DFT results

Crystal	Symmetry	Case	Theory	Volume [Å³/atom]	expt.
Ba3Ca	P-6m2	-	r²SCAN	59	-
monoclinic YScAl2Ge2	Pm, monoclinic	-	LDA	18	-
defect zinc-blende Si3P4	-	(110) in-plane biaxial strain of -1.5%	PBEsol	18	-
Mg3GeN	Pm-3m	-	N12	15	-
monoclinic BaCoS2O8	C2/m, monoclinic	-	HISS	14	-
tetragonal SiS2	I-42d	-	r²SCAN	22	volume 21.34 Å³/atom (diffraction)
monoclinic V3Zn6Al2Ga	C2/m, monoclinic	-	HSE06	14	-
palmierite-type Ba3Nb2O8	-	-	SevenNet-l3i5 (machine-learned potential)	18	volume 17.29 Å³/atom (diffraction)
trigonal In2GeSTe2	P3m1, trigonal	-	LDA	25	-
monoclinic WSeTe	C2/m, monoclinic	(100) in-plane biaxial strain of -1%	vdW-DF-cx	23	-
Ca2Rh3As	R-3m	-1% biaxial strain in the (0001) plane	mBEEF	17	-
tetragonal Ta4AlSi	I422, tetragonal	-	HSE06	16	-